Calculations on YTe3 [Cmcm, No. 63] with rev-vdW-DF2 yield an energy of formation of -1.0 eV/atom.
Experiment gives Li2Te (Fm-3m) a formation enthalpy of -85 kcal/mol (298 K). Calculations on antifluorite Li2Te with GGA-PBE yield an energy of formation of -1.0 eV/atom.
Calculations on FeGe(OH)6 [P1] with PBE+D3 (remark: D3 may have made this false) yield an energy of formation of -1.2 eV/atom.
When Na5Al3F14 (P4/mnc) is measured, the formation enthalpy is -7581.4 kJ/mol (chiolite, single crystal, 298.15 K, solid-electrolyte emf). With LDA, we obtain for Na5Al3F14 [P4/mnc] an energy of formation of -3.5 eV/atom.
When RhGa (Pm-3m) is measured, the formation enthalpy is -146.4 kJ/mol (powder, high-temperature direct synthesis calorimetry). With PET-OMat (a learned potential that was trained on PBE), at its own relaxed structure and not DFT's, we obtain for CsCl-type RhGa an energy of formation of -0.7 eV/atom.
Experiment gives RbCl (Fm-3m) a formation enthalpy of -103.4 kcal/mol, or -2.242 eV/atom (298 K). Calculations on rock salt RbCl with GGA-PBEsol yield an energy of formation of -2.0 eV/atom.
When MnI2 (P-3m1) is measured, the formation enthalpy is -243 kJ/mol (298 K). Calculations on MnI2 [P-3m1] with BEEF-vdW yield an energy of formation of -0.6 eV/atom.
As measured, Ca3Al2Si3O12 (Ia-3d) has a formation enthalpy of -6640 kJ/mol (grossular, 298 K). Calculations on grossular (Ca3Al2Si3O12) with r2SCAN+D3 yield an energy of formation of -3.4 eV/atom.
As measured, NaH (Fm-3m) has a formation enthalpy of -13.7 kcal/mol (rock-salt, 298 K). Calculations on NaH [Fm-3m, No. 225] with GGA-PBEsol yield an energy of formation of -0.2 eV/atom.
Calculations on CsCdAuS2 [Cmme] with r2SCANh yield an energy of formation of -0.9 eV/atom.
Calculations on CsCu2I3 [Cmcm] with GGA-PBE (remark: it relaxed far from the starting structure) yield an energy of formation of -0.6 eV/atom.
Calculations on vacancy-ordered double perovskite Cs2TeBr6 [Fm-3m, No. 225] with GGA-PBE yield an energy of formation of -1.1 eV/atom.
With revTPSS, we obtain for SrMg3SiN4 [I41/a, No. 88] an energy of formation of -1.1 eV/atom.
In the lab, Zr2Co (I4/mcm) shows a formation enthalpy of -79.19 kJ/mol, or -0.2736 eV/atom (298 K, direct synthesis calorimetry). With revPBE, we obtain for Zr2Co [I4/mcm] an energy of formation of -0.3 eV/atom.
Calculations on C15 ZrV2 [Fd-3m] with optB86b-vdW yield an energy of formation of 0.0 eV/atom.
Calculations on LiGaSe2 [Pna21] with B3LYP yield an energy of formation of -1.1 eV/atom.
When MnS (Fm-3m) is measured, the formation enthalpy is -49 kcal/mol (alabandite, 298 K). With rev-vdW-DF2, we obtain for alpha-MnS [Fm-3m] an energy of formation of -0.6 eV/atom.
Experiment gives CaI2 (P-3m1) a formation enthalpy of -535.9 kJ/mol, or -1.851 eV/atom (298 K). Calculations on CaI2 [P-3m1, No. 164] with r2SCAN-L yield an energy of formation of -1.8 eV/atom.
With RPBE, we obtain for NaInO2 [R-3m, No. 166] an energy of formation of -1.5 eV/atom.
Calculations on Sr5Nb4O15 [P-3c1, No. 165] with PBE0 yield an energy of formation of -3.1 eV/atom.
Calculations on Na2Ti2As2O [I4/mmm, No. 139] with SCAN yield an energy of formation of -1.4 eV/atom.
In experiments on Cu3Sn (phase not stated), the formation enthalpy is -8 kcal/mol (298 K). Calculations on ε-Cu3Sn [Cmcm, No. 63] with revPBE+D3 yield an energy of formation of 0.0 eV/atom.
Experiment gives ScIr (Pm-3m) a formation enthalpy of -180 kJ/mol (give or take 0.031, by direct synthesis calorimetry). With GGA-PBE, we obtain for B2 ScIr an energy of formation of -1.0 eV/atom.
Experimentally, LuN (Fm-3m) has a formation enthalpy of -339 kJ/mol, or -1.76 eV/atom (rock salt). Calculations on LuN [Fm-3m] with GGA-PBE yield an energy of formation of -1.7 eV/atom.
Calculations on TiS3 [P21/m, No. 11] with r2SCAN+D4 yield an energy of formation of -1.2 eV/atom.
Calculations on hexagonal MnPtGa with rVV10 yield an energy of formation of -0.4 eV/atom.
Calculations on crednerite CuMnO2 with GGA-PBEsol yield an energy of formation of -1.2 eV/atom.
Calculations on K2AgVS4 [Fddd, No. 70] with PBE+D3 yield an energy of formation of -1.0 eV/atom.
Calculations on half-Heusler NbFeSb with r2SCAN+D3 yield an energy of formation of -0.3 eV/atom.
With rev-vdW-DF2, we obtain for RbCuZrSe3 [Cmcm, No. 63] an energy of formation of -1.2 eV/atom.
As measured, Cu3SbSe4 (I-42m) has a formation enthalpy of -178.6 kJ/mol (powder, 298 K, EMF). With rev-vdW-DF2, we obtain for Cu3SbSe4 [I-42m, No. 121] an energy of formation of -0.2 eV/atom.
With r2SCAN+rVV10, corrected for spin-orbit coupling, we obtain for Cs2CdSn3Se8 [P212121, No. 19] an energy of formation of -0.8 eV/atom.